First-principles data

When tetragonal Mg4InGa7Sn4N16 in I-4 is calculated with r²SCANh, the V/N is 13 Å3/atom.
We ran r²SCAN on ScPd5Te in P4/mmm and found that its V/N is 17 Å3/atom.
We ran r²SCAN on tetragonal Ca5Ac2 in I4/mmm and found that its V/N is 44 Å3/atom.
When ZrTe in P-6m2 is calculated with PBEsol, the V/N is 23 Å3/atom. In the lab, it shows a volume of 23.68 Å³/atom (diffraction).
We ran r²SCAN on CdIn2SnP4 in I-42m and found that its V/N is 26 Å3/atom.
When Y2MnSbO7 in C2/m is calculated with r²SCAN, the V/N is 12 Å3/atom.
We ran r²SCAN on eulytine (bismuth orthosilicate) and found that its V/N is 14 Å3/atom. Experimentally, Bi4Si3O12 (I-43d) has a volume of 14.28 Å³/atom (diffraction).
We ran r²SCAN+rVV10 on SrIn2P2 in P63/mmc and found that its V/N is 26 Å3/atom. Measurements on it find a volume of 25.86 Å³/atom (90 K, diffraction).